First-principles data

Crystal & expt. & Method & Volume per atom [Å3/atom] \\
\hline
moganite (silica) & volume = 12.67 Å³/atom (298 K, diffraction) & SevenNet-0+D3(BJ) (machine-learned potential) & 12.6 \\